We ran RPA@r2SCAN on SnSe in P63mc (remark: doubtful: it includes the strain energy of another functional's geometry) and found that its energy relative to the I4/mmm phase is 153.2 meV/atom.
We ran r2SCAN+rVV10 on MgBi2Te4 (magnesium bismuth telluride) in R-3m, rhombohedral and found that its calculated energy gap is 1.00 eV.
When WPtGe (tungsten platinum germanide) in Pnma, orthorhombic is calculated with r²SCAN (remark: doubtful: the cell's symmetry or starting geometry may have kept it from a lower structure), the formation energy is 0.09 eV atom⁻¹.
When LiNCO in R3m, rhombohedral is calculated with mBJ (remark: doubtful), the hole conductivity effective mass (directional harmonic mean) is 2.458 m_e.
We ran EAM (force field) on the Co-Pd compound Co3Pd in Pmmn, orthorhombic and found that its volume is 12.2 Å^3/atom.
When the Hf-Zr-Co compound HfZrCo4 in F-43m, cubic is calculated with r²SCAN, the formation energy is -0.17 eV atom⁻¹.
We ran PBEsol+D3(BJ) on Sn2Zn5S7 (tin zinc sulfide) in R3m, rhombohedral (remark: doubtful: it includes the strain energy of another functional's geometry) and found that its formation energy is -0.67 eV atom⁻¹.
We ran PBEsol+DMFT on V6Al2C in Immm and found that its maximum long-time d-shell magnetic moment in the paramagnetic phase is 0.259 μ_B, its largest instantaneous d-shell moment m_inst is 1.888 μ_B and its ratio of the quasiparticle effective mass to the band mass is 1.320.
We ran HSE on Mn2C in P63/mmc (on the lattice of Mn2N) and found that its elastic stiffness c33 is 895.5 GPa, its elastic stiffness c44 is 253.1 GPa, its Poisson's ratio (Hill) is 0.225, its longitudinal acoustic velocity (polycrystalline average) is 9.280 km s⁻¹, its polycrystalline shear wave velocity is 5.528 km s⁻¹ and its elastic Debye temperature θ_D is 893.2 K.
When In3GaAl2P6 (indium gallium aluminum phosphide) in C222, orthorhombic is calculated with r²SCAN, the volumetric mass density is 3.952 g/cm3, the mean NN distance is 2.424 Å, the a-axis length is 5.669 Å, the lattice constant b is 17.01 Å, the unit cell dimension c is 5.700 Å and the average P-site bond length (4 nearest neighbors) is 2.461 Å.
We ran rev-vdW-DF2 on rhombohedral S in R-3 (at 1.5 GPa) and found that its volume is 20.8 Å^3/atom. When S (R-3) at ambient pressure is measured, the volume is 24.10 Å³/atom (diffraction).
When the Ir-Ag compound IrAg7 in Fm-3m, cubic is calculated with GGA-PBEsol, the bulk elastic modulus is 142 GPa.
When K2NiF4-type dicalcium silicate (at 16 GPa) is calculated with GLLB-SC, the hole conductivity effective mass (directional harmonic mean) is 1.246 m_e.
When Au8In2SnPbSb4 in Cmmm, orthorhombic (under +3% shear between [100] and [010]) is calculated with GGA-PBEsol, the density of states within about 0.4 eV of the Fermi energy is 0.431 states/eV per atom, the strain energy E_s is -0.077 meV/atom and the τ_shear is -0.030 GPa.
We ran GGA-PBEsol on Au2Sn2Te3 in Cmce and found that its calculated energy gap is 0.00 eV.
We ran HSE06+D3(BJ) on HfZr2PtSe8 (hafnium zirconium platinum selenide) in Pm, monoclinic and found that its calculated energy gap is 1.07 eV.
When MgPbSnTe3 (magnesium lead tin telluride) in P3m1, trigonal is calculated with PBE0, the calculated energy gap is 1.00 eV.
We ran r²SCAN on MgZn3Hg2Te6 (magnesium zinc mercury telluride) in C2, monoclinic (under biaxial strain of +0.8% in the (001) plane) and found that its calculated smallest valence-to-conduction band gap at the same k-point is 1.014 eV.
We ran GGA-PBEsol on Na2CdMnCl6 (sodium cadmium manganese chloride) in R3, rhombohedral and found that its magnetic moment per atom is 0.50 Bohr magnetons per atom.
When the Ti-Co-Al compound TiCo4Al3 in I4/mmm, tetragonal (at 3 GPa) is calculated with r²SCAN, the density of states within about 0.2 eV of the Fermi energy is 0.475 states/eV per atom, the spin polarization P close to the Fermi level is 68.07 % and the max. atomic spin moment m_s is 0.514 μ_B.
We ran SOGGA on the Sc-Ru-Ga-Zn compound Sc3RuGa2Zn3 in P-62m, hexagonal and found that its formation energy is -0.42 eV atom⁻¹.
We ran r²SCAN on Nb3MoN4 (niobium molybdenum nitride) in P-6m2, hexagonal (under biaxial strain of +1% in the (0001) plane) and found that its volume is 10.7 Å^3/atom.
When the Nd-Mn-Re-Pb compound Nd2MnRePb2 in P-4m2, tetragonal is calculated with GGA-PBEsol, the volumetric mass density is 10.80 g/cm3, the mean NN distance is 2.898 Å, the a-axis length is 4.495 Å, the unit cell dimension c is 7.183 Å and the average Pb-site bond length (4 nearest neighbors) is 2.801 Å.
We ran MACE-MPA-0 (machine-learned potential) on HgIn4Sb4Te in R3m, rhombohedral and found that its formation energy is -0.13 eV atom⁻¹.